First-principles data

- orthorhombic Cu<sub>4</sub>SrSi<sub>2</sub>(0 1 0) surface (#65): r2SCAN meta-GGA E<sub>vac</sub> − E<sub>F</sub> 1.8 eV
- tetragonal InAsS<sub>4</sub> (#82): HSEsol total (electronic + ionic) dielectric constant 8
- rhombohedral YTlS<sub>2</sub> (#166): DD-RSH-CAM with spin-orbit coupling computed VBM–CBM gap 2.2 eV
- CsTeSe3 (P21/c): HSE06 hybrid DFT computed VBM–CBM gap 1.3 eV
- rutile-type PdF2 (P42/mnm): r2SCAN meta-GGA maximum on-site magnetic moment 1.33 μ_B, spontaneous magnetization 0.00 T, energy of the lowest non-ferromagnetic order relative to the ferromagnetic state -121 meV per magnetic atom
- orthorhombic Ga<sub>2</sub>SiO<sub>5</sub> (#58): HSE06 hybrid DFT volume per atom 12 Å^3/atom
- cubic Ga<sub>3</sub>Zr<sub>3</sub>C(1 1 0) surface (#227): r2SCAN meta-GGA surface energy 1.6 J/m^2
- orthorhombic SrNH (strontium imide) (#62): optB86b-vdW enthalpy of formation -0.8 eV per atom
- ScRuSi (P-62m): anisotropic Eliashberg theory in r2SCAN anisotropic Eliashberg T<sub>c</sub> (r2SCAN, with any spin-orbit correction) 0.1 K
- rhombohedral Cu<sub>4</sub>CaAs<sub>2</sub> (#166): r2SCAN+rVV10, with independent particles k<sub>film</sub>(248 nm) 1.92, 248 nm refractive index (RI) of the film 1.98
- triclinic SnZr<sub>3</sub>O<sub>8</sub> (#1): HSE06 hybrid DFT computed VBM–CBM gap 5.1 eV
- cubic Sc<sub>3</sub>SbTe<sub>3</sub> (#221): HSE06 with spin-orbit coupling HSE06 band gap reduction due to spin-orbit coupling 0.00 eV
- monoclinic ZrSrSi<sub>2</sub>O<sub>7</sub>(0 1 1) surface (#14): r2SCAN+rVV10 surface energy 1.3 J/m^2
- SbAsTe3 (C2/m): AMSET without the carriers' screening of phonons (r2SCAN's bands fitted to HSE06's, with spin-orbit coupling) Seebeck coefficient calculated with AMSET at 900 K and an electron concentration of 10¹⁹ cm⁻³ -232 uV/K, inverse electron lifetime due to polar phonons in the impurity-free crystal at 900 K 85.6 per ps, relative contribution of polar optical phonons to electron scattering in the pure crystal at 900 K 79 %, electrical conductivity at an electron concentration of 10¹⁹ cm⁻³ and 900 K (AMSET) 156 S/cm
- monoclinic CoMgBaN<sub>2</sub>(2 0 -1) surface (#12): r2SCAN meta-GGA surface energy 0.4 J/m^2
- α-PbO2-type tin dioxide (#60): HSE06 hybrid DFT computed direct band gap 3.21 eV, computed energy gap including spin-orbit interaction 3.22 eV; vs lab value: SnO2 (Pbcn): band gap = 3.74 eV (film, optical transmission)
- InLiSiO<sub>4</sub> olivine: r2SCAN meta-GGA mass density 4.60 g/cm^3, E<sub>compound</sub> − E<sub>competing</sub> phases -10 meV atom⁻¹, crystal binding energy relative to isolated atoms 5.36 eV per atom
- PrAg2Si2 (I4/mmm): r2SCAN meta-GGA shear modulus μ 61 GPa, E-modulus 151 GPa
- rhombohedral LiVO<sub>3</sub> (lithium metavanadate) (#148), (20-25) face: r2SCAN meta-GGA surface energy 0.5 J/m^2
- tetragonal In<sub>2</sub>AgAsS<sub>2</sub> (#119): r2SCAN meta-GGA bulk modulus 58 GPa
- rhombohedral InScTe<sub>3</sub> (#160): r2SCAN with the gap of HSE06, with independent particles k<sub>film</sub>(365 nm) 2.02, 365 nm refractive index (RI) of the film 3.10
- hexagonal In<sub>2</sub>Se<sub>2</sub>S (#169): r2SCAN meta-GGA mass density 4.84 g/cm^3, E<sub>compound</sub> − E<sub>competing</sub> phases 15 meV atom⁻¹, crystal binding energy relative to isolated atoms 3.26 eV per atom
- orthorhombic ZnCd<sub>2</sub>Se<sub>2</sub>S (#44): HSE06 hybrid DFT volume per atom 26 Å^3/atom
- Sc3AlSi2 (Immm): r2SCAN meta-GGA ⟨ε<sub>2</sub>^inter⟩ (λ = 800–2500 nm) 23.0, average 700–1350 nm optical absorption per particle volume for a small spherical nanoparticle in water 5.6 μm² per μm³, average 400–700 nm optical absorption per particle volume for a small spherical nanoparticle in water 14.6 μm² per μm³